DFT results

Crystal, Symmetry, Case, Method, Remark, Result, observed
SnSr4P, P4/mmm, "V_{P}× center, 24-site supercell", r2SCAN meta-GGA, -, electronic density of states near the Fermi level (within about 0.4 eV) 0.460 states/eV per atom, -
Cu3NiCo, -, "(11-20)-cut slab, ~7 Å thick", DFT (PBEsol), -, electronic density of states near the Fermi level (within about 0.2 eV) 0.867 states/eV per atom; spin polarization near EF -50.76 %; maximum local spin moment 1.786 μ_B, -
Ga2S2Te, -, "As_{Te} center in a sheet, 1 of 12 replaced", r2SCAN meta-GGA, -, lattice parameter along the a axis 3.640 Å; height difference Δz between the highest and lowest atoms 6.623 Å; average distance from the dopant site to its 6 nearest neighbors 3.073 Å; ΔA_atom/A_atom -1.197 %, -
Ba8Pt5, Amm2, "neutral Ba vacancy (9-fold site), 26-atom cell", MS1, -, electronic density of states near the Fermi level (within about 0.4 eV) 0.597 states/eV per atom, -
Ca2Na2C3O9, Amm2, "Cl_{O} center (site 3 of 4), 11.1% Cl doping", r2SCAN meta-GGA, -, net spin magnetic moment per cell 1 μ_B; maximum local spin moment 0.225 μ_B, -
GaAuZr, F-43m, -, HSE06 hybrid DFT, -, computed Eg 0.91 eV, -
Nb4MoGe3, I4/mcm, -, SevenNet-0 (machine-learned potential), -, softest optical mode frequency at q = 0 (negative if unstable) 62.02 1/cm, -
Hf4Sb2AsP, P-3m1, "(11-20) surface, slab thickness = 9.5 Å", PET-OMAD-S (machine-learned potential), -, E_surf 1.55 J/m², -
SnAs, R3m, "sheet, 3 layers", DFT-LDA, doubtful, ionization potential 4.64 eV, -
Sn4Cd2Pb2Te7S, Cm, -, r2SCAN meta-GGA, doubtful: it includes the strain energy of another functional's geometry, E_form -0.35 eV per atom, -
Bi6Se2S4Te3, Cm, -, HSE06+D3, -, computed Eg 1.11 eV, -
Ba2ZnAsSb, P21/m, -, HSE06 hybrid DFT, -, smallest interatomic separation 2.378 Å, -
Al2Ga3In3P8, P-4, "P_{Ga}× center (site 2 of 2), 32-site supercell", r2SCAN meta-GGA, -, average outward relaxation of the first-neighbor shell around the defect 0.010 Å; maximum host-atom displacement 0.044 Å, -
Al5Ru6Nb, C2/m, "Sn_{Al} center (site 3 of 3), 1 of 10 replaced", r2SCAN meta-GGA, -, electronic density of states near the Fermi level (within about 0.4 eV) 0.566 states/eV per atom, -
GaFeGe, Fddd, "Sn_{Ge} center, 25% Sn doping", mBEEF, -, electronic density of states near the Fermi level (within about 0.4 eV) 0.462 states/eV per atom; spin polarization near EF -19.27 %; net spin magnetic moment per cell 5.551 μ_B; maximum local spin moment 1.689 μ_B, -
Zr4C3Si, P63/mmc, "neutral H interstitial, 64-atom cell", r2SCAN meta-GGA, -, maximum host-atom displacement 0.277 Å, -
In4AgAu, P4/mmm, "Cd_{Ag} center, 1 of 4 replaced", r2SCAN meta-GGA, doubtful, electronic density of states near the Fermi level (within about 0.4 eV) 0.325 states/eV per atom, -
Ni2PtMo, Pnma, "Mo_{Ni}× center (site 2 of 2), 32-atom supercell, referenced to the pure elements", HSE06 hybrid DFT, doubtful: it includes the strain energy of another functional's geometry, energy of formation 0.27 eV, -
bismuth cuprate (Bi2CuO4), P4/ncc, -, HSEsol, not the ground state, maximum local spin moment 0.700 μ_B, "ordered moment 0.85 μB (for Cu, by neutron diffraction)"
Al2GaN3, P4/nmm, "Al_{Ga}× center, 48-atom supercell, referenced to the pure elements", DFT (PBEsol), -, energy of formation -2.42 eV, -
SnRbCsBr6, F-43m, -, DFT (PBEsol), doubtful, hole effective mass (harmonic mean over directions) 1.088 m₀, -
La3PAs2, Immm, "(100) surface, 8.6 Å film", HSE06 hybrid DFT, doubtful: this k-mesh is coarse for a metal, ionization potential 3.73 eV, -
ZnCd5MgTe7, R3m, "Se_{Te} center (site 5 of 7), 1 of 21 replaced", PBE0, -, computed maximum gap around the Fermi energy 2.267 eV; computed energy gap between occupied and unoccupied states 2.267 eV, -
YHBr2, R3m, "H_{i}× center, 28-site supercell", r²SCAN+D3(BJ), -, maximum host-atom displacement 0.373 Å, -
LaNa2SbTe2S2, P2/m, -, PET-OMAD-S (machine-learned potential), -, E_form -1.01 eV per atom, -
BeZn4S5, I-4m2, "(100) surface, 5.6 Å film", sX-LDA, -, computed Eg 2.78 eV, -
Al4Cu2NiRu, Amm2, "Zn_{Al} center (site 1 of 2), 1 of 16 replaced", r2SCAN meta-GGA, -, ΔE_sub 0.66 eV, -
FeRh4ZnIn2, P4/mmm, "Sn substituting for In (site 1 of 2), 12.5% Sn", DFT (PBEsol), -, lattice parameter along the a axis 4.363 Å; cell parameter along the c axis 6.169 Å; average distance from the dopant site to its 8 nearest neighbors 2.654 Å; ΔV_atom/V_atom 0.084 %, -
Ba4TeI4, C2/m, "(001) surface, 10.3 Å film", HISS+SOC, doubtful: this k-mesh is coarse for a metal, vacuum work function 2.34 eV, -
AgAu5, -, "(10-10)-cut slab, ~9 Å thick ({11-20} of the parent hexagonal lattice), outermost Au replaced by Mg", optPBE-vdW, doubtful, electronic density of states near the Fermi level (within about 0.2 eV) 0.380 states/eV per atom, -
ZnMgSr2, -, "(110)-cut slab, ~14 Å thick, indexed on the ordered crystal's axes, outermost Zn replaced by Ag", DFT (PBEsol), -, vacuum work function 2.74 eV, -
Mn2W, P63/mmc, "Co_{Mn} center (site 1 of 2), 12.5% Co doping", HSE06 hybrid DFT, -, electronic density of states near the Fermi level (within about 0.4 eV) 0.640 states/eV per atom, -